DFT results

Calculations on AgNO3 (R-3c) (+3% shear strain between [0001] and [11-20]) with r²SCANh yield a calculated smallest direct gap of 3.053 eV.

Calculations on Ba₂GaTaO₆ (Fm3̄m, No. 225) with DFT-HSE06 yield a calculated smallest direct gap of 5.577 eV, a shear modulus (Hill average) of 91.64 GPa, a Young's modulus (Hill average) of 233.4 GPa, an elastic constant C11 of 252.2 GPa, an elastic constant C12 of 131.8 GPa and an elastic constant C44 of 121.5 GPa.

With DD-PBE0, we obtain for Mg₂Cd₂S₃Se (P3m1, No. 156) a calculated smallest direct gap of 2.781 eV.

Calculations on AlBN₂ (P4̄m2, No. 115) (shear strain of +1.5% between the [100] and [001] directions) with DFT-HSE06 yield a calculated smallest direct gap of 4.444 eV.

With DFT-HSE06, we obtain for Pb₄SSe₃ (P4/mmm, No. 123) a calculated smallest direct gap of 0.742 eV.

With B3PW91, we obtain for In₂Al₄P₅As (P3m1, No. 156) a calculated smallest direct gap of 2.692 eV.

With HSE12, we obtain for CdHg₃S₄ (P4̄3m, No. 215) (at the lattice parameters of MgHg₃S₄) a calculated smallest direct gap of 1.174 eV.

With DD-r²SCANH, we obtain for Be₂ZnSe₃ (Cc, No. 9) (ε_biax = +1.2% in the (001) plane) a calculated smallest direct gap of 4.320 eV.

With RS-DDH, we obtain for CsKRb2Mg4Sb4 (I4mm) a calculated smallest direct gap of 1.898 eV.

Calculations on Rb₂Ag₂ThO₄ (C2/m, No. 12) (at the lattice parameters of Rb₂Na₂ThO₄) with DFT-PBEsol yield a calculated smallest direct gap of 1.501 eV.

With DFT-PBEsol, we obtain for GaAl₂P₃ (P3m1, No. 156) (-1.6% uniaxial deformation along [0001]) a calculated smallest direct gap of 1.852 eV.

Calculations on Sr₄MgO₅ (I4/mmm, No. 139) with WC yield a calculated smallest direct gap of 3.078 eV.

With evGW@r²SCAN, we obtain for Sr3AsBi (Pmmn) a calculated smallest direct gap of 1.183 eV.

With TASK, we obtain for GaInS₂ (R3m, No. 160) a calculated smallest direct gap of 1.869 eV.

With DFT-HSE06, we obtain for CuSbS (Pnma, No. 62) a calculated smallest direct gap of 0.794 eV and a hole mass (harmonic mean over directions) of 0.314 m_e.

Calculations on Mg₂PbSiPAs₃ (P1, No. 1) with DFT-r2SCAN yield a calculated smallest direct gap of 1.108 eV.

With DFT-HSE06, we obtain for Mg3CdS4 (P-43m) (-1.5% uniaxial strain along [001]) a calculated smallest direct gap of 3.727 eV.

When unstrained AgInO2 (3-layer polytype, R-3m) is measured, the smallest direct gap is 3.0 eV (powder, diffuse reflectance). With SOGGA, we obtain for delafossite AgInO2 (R-3m) (+2% uniaxial strain along [11-20]) a calculated smallest direct gap of 0.984 eV.

With DFT-HSE06, we obtain for aluminum monoxycarbide (P4̄m2, No. 115) (ε_biax = +1.5% in the (001) plane) a calculated smallest direct gap of 2.502 eV.

With r²SCAN-L, we obtain for Hf3SnO8 (P-43m) a calculated smallest direct gap of 4.242 eV.

With evGW@r²SCAN, we obtain for InAl3PAs3 (Pmm2) (at 2 GPa) a calculated smallest direct gap of 2.187 eV.

Calculations on Cd₂HfSnO₆ (R3, No. 146) (ε_biax = -1.5% in the (0001) plane) with DFT-r2SCAN yield a calculated smallest direct gap of 2.695 eV.

With rVV10, we obtain for MgSc₂Te₄ (R3̄m, No. 166) a calculated smallest direct gap of 1.404 eV.

With LC-ωPBE, we obtain for AgIrS₂ (R3̄m, No. 166) a calculated smallest direct gap of 7.124 eV.